Computed values

monoclinic Ta2NbCN2 (Pm), +4.5% shear strain between [100] and [010] by PBEsol+DMFT → maximum dynamically screened moment of a d shell in the paramagnetic state 0.000 Bohr magnetons, largest unscreened (instantaneous) d-shell local moment 1.607 Bohr magnetons, mass enhancement m*/m 1.020
rhombohedral Sc5InGaN7 (R3m) by DFT (r2SCAN) → crystal density 5.341 g/cm³, average nearest-neighbor distance ⟨d_NN⟩ 2.230 angstrom, lattice constant a 3.184 angstrom, c-axis lattice parameter 53.88 angstrom, avg. NN distance at the Ga site (6 neighbors) 2.182 angstrom
A15 V3Au (Pm-3n) by PET-OMat-S (machine-learned potential) → atomic volume 14.5 Å³/atom; vs experiment: V3Au (Pm-3m): volume 15.57 Å³/atom (diffraction)
BaRhCoSb2 (I-4m2) by PBEsol+DMFT → maximum dynamically screened moment of a d shell in the paramagnetic state 0.891 Bohr magnetons, largest unscreened (instantaneous) d-shell local moment 1.572 Bohr magnetons, mass enhancement m*/m 2.059
cubic PdPtSi (F-43m) by PET-OMAD-S (machine-learned potential) → bulk modulus K 196 GPa
rhombohedral AuSn2 (R-3m) by hybrid DFT (HSE06) (remark: doubtful) → D(E) averaged from about 0.2 eV below to about 0.2 eV above E_F 0.480 states/eV per atom, mean magnitude of the group velocity on the Fermi surface 10.53 10⁵ m/s
tetragonal Pb6ZnSe7 (I4/mmm) by SevenNet-0 (machine-learned potential) → lowest zone-center optical phonon frequency (negative if imaginary) -109.6 cm⁻¹
tetragonal Li2MgZnSb2 (P-4m2) by DFT (r2SCAN) → atomic volume 22.8 Å³/atom